Calculated properties

When trigonal CuLi$_{4}$B$_{4}$ [P$\bar{3}$m1, No. 164] is calculated with GGA-PBE, the volume per atom is 11.3 Å^3/atom. We ran r²SCAN on natisite-type TiLi$_{2}$GeO$_{5}$ and found that its volume per atom is 10.7 Å^3/atom. We ran GGA-PBE on hexagonal VRbBr$_{3}$ [P6$_{3}$/mmc, No. 194] and found that its volume per atom is 31.4 Å^3/atom. In the lab, it shows a volume of 29.85 Å³/atom (diffraction). When CaB2O4 [I-4] is calculated with r²SCAN, the volume per atom is 9.4 Å^3/atom. As measured, CaB2O4 (Pccn) has a volume of 10.35 Å³/atom (diffraction). We ran r²SCAN on coesite (silica) and found that its volume per atom is 11.5 Å^3/atom. When it is measured, the volume is 12.71 Å³/atom (diffraction). When Sr2CrRuO6 [P63mc] is calculated with r²SCAN, the volume per atom is 12.3 Å^3/atom. When rhombohedral PbCa$_{4}$O$_{5}$ [R$\bar{3}$m, No. 166] (non-spin-polarized) is calculated with r2SCAN+rVV10, the volume per atom is 14.4 Å^3/atom. We ran r2SCAN+U on tetragonal FeLiF$_{4}$ [I$\bar{4}$, No. 82] and found that its volume per atom is 24.2 Å^3/atom. When ScRh2Be [Fm-3m] is calculated with r²SCAN, the volume per atom is 13.7 Å^3/atom. We ran r²SCAN on rhombohedral Ti$_{3}$Mn$_{2}$MgO$_{8}$ [R$\bar{3}$m, No. 166] and found that its volume per atom is 11.1 Å^3/atom. When tetragonal VNa$_{2}$CsO$_{4}$ [I$\bar{4}$2m, No. 121] is calculated with r²SCAN, the volume per atom is 16.7 Å^3/atom. When orthorhombic KTcO$_{5}$P [Fdd2, No. 43] is calculated with r²SCAN, the volume per atom is 15.2 Å^3/atom.